According to DFT (PBE), SnNi2Mg in Fm-3m has an atomic volume of 14.8 A^3/atom. Experimentally, it has a volume of 14.17 Å³/atom (diffraction).

At the DFT (r2SCAN) level, VLiNa2S4 in I-42m shows a theoretical VBM–CBM gap of 1.29 eV.

At the DFT (r2SCAN) level, antiperovskite Pt3SrP shows a ΔHf of -0.94 eV atom⁻¹.

At the DFT (r2SCAN) level, TaTi2N in R-3m shows a ΔHf of -1.05 eV atom⁻¹.